Calculated properties

With r2SCAN meta-GGA, we obtain for the (110) surface of SiGeO4 (I41md) (6.5 Å film) an electron affinity of 5.19 eV. Calculations on the gallium orthoniobate(100) surface (C2/m, #12) (11.9 Å film) with DFT (PBEsol) yield an ionization energy of 7.72 eV. With DFT (PBEsol), we obtain for Al substituting for Si in NiSi (Pmmn) (25% Al) a lattice constant a of 2.931 Å, a lattice constant b of 3.290 Å, a lattice constant c of 4.765 Å, a mean distance from the doped site to its 6 nearest neighbours of 2.399 Å and a change in volume per atom of 1.623 %. Calculations on a Te dopant on an As site (Te_As) in zincblende indium monoarsenide (F4̄3m, #216) (1 in 16) with PBE+D3(BJ) (remark: doubtful: it includes the strain energy of another functional's geometry) yield a substitution energy of 0.40 eV. Calculations on Au₂Ni₃ (R3̄m, #166) with EAM (force field) yield a lowest optical phonon at the zone centre (negative if imaginary) of 40.00 cm⁻¹. Calculations on a neutral Te-on-S antisite (next to 3 Sn) in TiSnS2Te2 (P3m1) (24-atom cell, from the pure elements) with PET-OMat-S (machine-learned potential) (remark: doubtful: it includes the strain energy of another functional's geometry) yield a formation energy of 0.56 eV. With DFT (PBEsol), we obtain for CrB-type tantalum monoboride a volume of 11.1 Å³ per atom. As measured, it has a volume of 11.21 Å³/atom (diffraction). Calculations on the rutile-type zirconium(IV) oxide(001) surface (4.8 Å film) with DFT (PBEsol) yield a computed smallest direct gap of 2.532 eV. Experimentally, bulk ZrO2 (monoclinic, P21/c) has a smallest direct gap of 5.3 eV (electron energy loss spectroscopy).